Calculated properties

Li2BiNbO6 (space group R-3, rhombohedral), +1% biaxial (0001) strain at constant perpendicular cell length; DFT (PBE); calculated minimum direct band gap: 1.437 eV
BiSbS3, nanosheet, under an in-plane biaxial strain of -0.8%; optB88-vdW; calculated minimum direct band gap: 1.334 eV
zinc blende boron nitride; DFT (PBEsol); calculated minimum direct band gap: 8.813 eV; vs experiment: BN (hexagonal (h-BN), P63/mmc): smallest direct gap = 6.45 eV (film, doped, 300 K, photocurrent excitation spectroscopy)
K2NaGaP2 (space group Ibam, orthorhombic), +3% axial strain in the [010] direction; revPBE; calculated minimum direct band gap: 1.392 eV
SnSiC2 (space group P-4m2, tetragonal); GW (G₀W₀@PBE); calculated minimum direct band gap: 2.604 eV
titanium orthosilicate (TiSiO4) (space group Cmmm, orthorhombic), under biaxial strain of -0.8% in the (010) plane; HSE06 hybrid DFT; calculated minimum direct band gap: 2.594 eV
ScAl3O6 (space group R3, rhombohedral); DFT-LDA; calculated minimum direct band gap: 5.204 eV
Lu2TaNbO8 (space group P2, monoclinic); HSE06@PBE; calculated minimum direct band gap: 5.812 eV
Ga2InN3 (space group P-3m1, trigonal); HSE06@PBE; calculated minimum direct band gap: 2.062 eV
GeSi3 (space group R3m, rhombohedral), P = 4 GPa; DFT (PBE); calculated minimum direct band gap: 1.212 eV
Sr2InTaO6 (space group P21/c); HSE06@PBE; calculated minimum direct band gap: 6.125 eV; vs experiment: band gap = 3.84 eV (powder, diffuse reflectance)
HgZnS2 (space group P63mc, hexagonal); PBE0@PBE; calculated minimum direct band gap: 2.056 eV
Ba2BiTaO6 (space group Amm2), started as Cm; HSE06@PBE; calculated minimum direct band gap: 1.416 eV; vs experiment: Ba2BiTaO6 (R-3): band gap = 3.2 eV (film, 40 nm, optical absorption)
MgZn2O3 (space group P3m1, trigonal); r2SCAN meta-GGA; calculated minimum direct band gap: 1.785 eV; vs experiment: MgZn2O3 (alloy, P63mc): band gap = 3.99 eV (film, optical transmission)
alpha-GeTe (space group R3m); GW (G₀W₀@PBE); calculated minimum direct band gap: 0.518 eV
SrPbHf2O6 (space group Pmm2); DFT (PBE); calculated minimum direct band gap: 3.482 eV
lead(II) oxide (PbO), nanosheet, under an in-plane biaxial strain of +2%; HSE06@PBE; calculated minimum direct band gap: 3.357 eV
SnGe3Se4 (space group Pm); HSE06@PBE; calculated minimum direct band gap: 1.185 eV
Ge2SbScTe5 (space group P3m1, trigonal), +1% axial strain in the [1-100] direction; GLLB-SC; calculated minimum direct band gap: 0.662 eV
InSbSe3 (space group Cm, monoclinic), P = 0.5 GPa; LAK; calculated minimum direct band gap: 1.538 eV; vs experiment: InSbSe3 (Pnma) at ambient pressure: band gap = 0.92 eV (optical measurement)
tetragonal lithium metaborate, -1% axial strain in the [001] direction; GW (G₀W₀@PBE); calculated minimum direct band gap: 10.01 eV; vs experiment: unstrained LiBO2 (P21/c): optical gap = 7.56 eV (vacuum-UV transmission cutoff)
GaAlO3 (space group Cm), at 1.5 GPa; PBE0@PBE; calculated minimum direct band gap: 5.982 eV; vs experiment: GaAlO3 (alloy, R-3c): band gap = 6.45 eV (film, XPS energy-loss onset)
Zn4HgTe5 (space group Imm2, orthorhombic); PBE+D3; calculated minimum direct band gap: 0.676 eV
InGa2Al3P6 (space group P31m, trigonal); r2SCAN+D3(BJ); calculated minimum direct band gap: 2.132 eV
CsBa2Br5 (space group I4/mcm); HSE06@PBE; calculated minimum direct band gap: 5.603 eV
β-tin monosulfide (space group Cmcm, orthorhombic), +1.2% axial strain in the [001] direction; HSE06@PBE; calculated minimum direct band gap: 1.049 eV; vs experiment: unstrained SnS (orthorhombic puckered-layer (Pmcn), Pnma): smallest direct gap = 1.28 eV (300 K, polarized reflection/transmission)
CdZn2O3 (space group I-4m2, tetragonal), under biaxial strain of +1.5% in the (001) plane; DFT (PBE); calculated minimum direct band gap: 0.222 eV
LaGa3B4O12 (space group R32, rhombohedral); HSE06 hybrid DFT; calculated minimum direct band gap: 6.299 eV
rock-salt LiCl (space group Fm-3m), +3% biaxial strain in the (111) plane; DFT (PBEsol); calculated minimum direct band gap: 5.934 eV; vs experiment: unstrained LiCl (Fm-3m): band gap = 9.4 eV
WMo3Se2Te6 (space group P3m1, trigonal), under biaxial strain of +1.2% in the (0001) plane; rVV10; calculated minimum direct band gap: 0.237 eV
PbCd2S2Se (space group P3m1); PBE0; calculated minimum direct band gap: 2.781 eV
K2NaGaAs2 (space group Ibam, orthorhombic), under biaxial strain of -3% in the (001) plane; PBE0@PBE; calculated minimum direct band gap: 2.452 eV